Within PET-OMat-S (machine-learned potential), CoAu₅In₂Bi₂ (P3m1) (external pressure of 1 GPa) is found to have a cell volume per atom of 22.1 Å³ per atom.
La₁₂PdAuIn₄ (P6̄2m) (under biaxial strain of -1.5% in the (0001) plane) was studied in PET-OMat-S (machine-learned potential), where its cell volume per atom equals 32.2 Å³ per atom.
CuNiO₂ (Pmmm) (-0.5% [010] uniaxial strain) was studied in PET-OMat-S (machine-learned potential), where its cell volume per atom equals 10.8 Å³ per atom.
Measurements on unstrained ScF3 (Pm-3m) find a volume of 16.15 Å³/atom (300 K, diffraction). ReO3-type scandium trifluoride (-1% [110] uniaxial strain) was studied in MACE-MPA-0 (machine-learned potential), where its cell volume per atom equals 16.9 Å³ per atom.
Within DFT-r2SCAN, Ti₄ZnRh (P4/nmm) (external pressure of 16 GPa) is found to have a cell volume per atom of 14.3 Å³ per atom.
Within DFT-r2SCAN, TaSi₃C₄ (Amm2) is found to have a cell volume per atom of 11.4 Å³ per atom.
Within DFT (LDA), CsLiInBi (R3m) is found to have a cell volume per atom of 34.3 Å³ per atom.
BaRhSeO6 (P312) was studied in optPBE-vdW, where its cell volume per atom equals 14.8 Å³ per atom.